Simulation summary

Ti<sub>4</sub>Nb<sub>2</sub>CN (space group P-3m1, trigonal) was studied in r2SCAN, where its formation energy equals -0.74 eV per atom. BaPbTi<sub>2</sub>O<sub>6</sub> (space group P4/mmm, tetragonal) was studied in PET-OMAD-S (machine-learned potential), where its min. optical phonon freq. at Γ (imag. as negative) equals -163.4 cm⁻¹. Within rev-vdW-DF2, NiO (space group P4/nmm, tetragonal) is found to have an atomic volume of 10.4 Å3/atom. In experiments on NiO (Fm-3m), the volume is 9.12 Å³/atom (diffraction). Within PBE, WPdGe<sub>2</sub> (space group P2<sub>1</sub>, monoclinic) is found to have a DOS near E<sub>F</sub> (about ±0.2 eV) of 0.330 states/eV per atom. Within rVV10, TaSi<sub>4</sub>C<sub>3</sub>Ge<sub>2</sub> (space group P3m1, trigonal) (at 1 GPa) is found to have a volume strain ε<sub>V</sub> of -1.077 %. LaAgSb<sub>2</sub> (space group P4/nmm, tetragonal) was studied in PBE, where its formation energy equals -0.73 eV per atom. Mg<sub>2</sub>Cd<sub>2</sub>ZnHgTe<sub>6</sub> (space group P1, triclinic) was studied in LDA, where its formation energy equals -0.48 eV per atom. La<sub>3</sub>FeAl<sub>2</sub>O<sub>9</sub> (space group Cmmm, orthorhombic) (+1.5% biaxial strain in the (001) plane) was studied in PBEsol, where its atomic volume equals 11.1 Å3/atom. Within r2SCAN, HfTi<sub>2</sub>VS<sub>8</sub> (space group P2/m, monoclinic) is found to have a DOS near E<sub>F</sub> (about ±0.4 eV) of 0.252 states/eV per atom, a DOS spin polarization near E<sub>F</sub> of 78.56 % and a largest on-site spin moment of 1.402 μB. A sheet of InGaS2 was studied in GLLB-SC, where its hole effective mass m<sub>h</sub>* harmonically averaged over directions equals 3.755 m_0. A freestanding sheet of In<sub>3</sub>Al<sub>2</sub>GaSe<sub>6</sub> (+1.5% biaxial strain in its plane) was studied in PBEsol (remark: doubtful), where its IP equals 6.14 eV. Within PBEsol, antiperovskite La<sub>3</sub>InN (-1.2% biaxial strain in the (001) plane) is found to have a DOS near E<sub>F</sub> (about ±0.2 eV) of 0.510 states/eV per atom, a ΔE vs. the undeformed cell of 4.010 meV per atom and an average in-plane stress (tensile positive) of -2.039 GPa.